First-principles data

Compound  Symmetry  System  Method  Remark  Ionization energy [eV]  experiment
InAs  -  (110)-oriented slab, around 11 angstroms thick, outermost arsenic swapped out for antimony  DFT-PBE  -  4.47  -
cubic PbF2  Fm-3m, No. 225  (111) facet, 6.8 Å thin film  HSE06@PBE  -  7.50  -
beta-Ga2O3  C2/m, No. 12  (100) facet, 6.0 Å thin film  DFT-PBE  -  7.05  -
trigonal LaYO3  P3m1, No. 156  (11-20) facet, 7.6 Å thin film  MS2  -  4.21  -
tetragonal TiBrCl  P4/nmm, No. 129  (100) facet, 4.6 Å thin film  DFT-PBEsol  -  3.47  -
α-GeSe  -  two-dimensional structure, 3L  DFT-PBEsol  -  4.56  GeSe (orthorhombic layered, Pnma): ionisation energy = 5.48 eV (XPS)
trigonal Cd3SeTe2  P3m1, No. 156  (11-20) facet, 9.2 Å thin film  HSE06@PBE  -  5.90  -
Ga4AlSb5  Imm2  (100) surface, 8.7 Å film  DFT-r2SCAN  -  4.81  -
orthorhombic ordered Sn0.25Si0.75  Pmn21, No. 31  (100) facet, film thickness: 8.1 Å, termination: H  HSE06@PBE  -  5.01  -
InGaS2  R3m  sheet, 3 layers  SCAN  doubtful  6.63  -
rhombohedral ordered GaP0.2As0.8  R3m, No. 160  (11-20) facet, 8.1 Å thin film  DFT (LDA)  -  5.19  -
monoclinic BaSeS3  P21/m, No. 11  (001) facet, 13.6 Å thin film  PBE+D3(BJ)  -  4.63  -
cubic SrCl2  -  (110) facet, 22.0 Å thin film  DFT (LDA)  -  6.37  -
vacancy-ordered double perovskite Rb2PdCl6  Fm-3m, No. 225  (111) facet, 5.7 Å thin film  vdW-DF  -  6.57  -
cubic KNaSe  F-43m, No. 216  (110) facet, 10.3 Å thin film  DFT-PBEsol  -  3.85  -
MgO  -  (0001) film, about 11 Å thick  HSE06@PBE  -  6.86  -
AlGa5Se3S3  -  two-dimensional structure  DFT-PBE  doubtful  5.55  -
tetragonal Bi2O2Se  I4/mmm, No. 139  (101) facet, 11.1 Å thin film  PW91  -  4.39  Bi2O2Se (I4/mmm): ionisation energy = 5.1 eV (n-type, valence band level)
monoclinic ordered Hf0.5Zr0.5O2  Pc, No. 7  (010) facet, 10.1 Å thin film  DFT-PBEsol  -  6.89  -
tetragonal KH2N  P42/ncm, No. 138  (100) facet, 9.9 Å thin film  DFT-PBEsol  -  3.69  -
orthorhombic TiSnO4  Cmmm, No. 65  (010) facet, 13.4 Å thin film  DFT (LDA)  -  7.62  -
SrBiO2I  Cmcm  (100) surface, 5.9 Å film  HSEsol  -  7.13  -
rhombohedral GaP  R-3m, No. 166  (11-20) facet, 5.8 Å thin film  PBE+D3(BJ)  -  4.94  GaP (F-43m): ionisation energy = 6.01 eV
rhombohedral PbSnSSe  R3m, No. 160  (11-20) facet, 12.6 Å thin film  rVV10  -  4.80  -
rhombohedral ZnSiN2  R3m, No. 160  (11-20) facet, 4.6 Å thin film  DFT-PBEsol  -  5.61  -
orthorhombic InAl2SbAs2  Imm2, No. 44  (100) facet, 10.5 Å thin film  PBEsol+D3(BJ)  -  4.90  -
GeP  -  two-dimensional structure  DFT (LDA)  -  5.80  -
monoclinic ordered AlAs0.25Sb0.75  Cm, No. 8  (010) facet, 10.7 Å thin film  DFT (LDA)  -  5.08  -
trigonal ordered Ga0.5Al0.5P  P3m1, No. 156  (11-20) facet, 5.8 Å thin film  DFT-PBEsol  -  5.73  -
rhombohedral MnBi2Te4  R-3m, No. 166  two-dimensional structure, 1 ML  DFT (LDA)  not the ground state  4.86  -
ordered VCl1.5Br1.5  -  S-on-Cl substitution in a sheet, doped with 16.7% sulfur  DFT-PBE  doubtful: the cells may differ in a second way, such as a distortion that only some of them made, so their differences needn't come from the stated change  5.93  -
orthorhombic ZrS2  Pca21, No. 29  (100) facet, 6.4 Å thin film  DFT-PBEsol  -  4.26  ZrS2 (P-3m1): ionisation energy = 6.9 eV (single crystal, (001) face, photoemission threshold)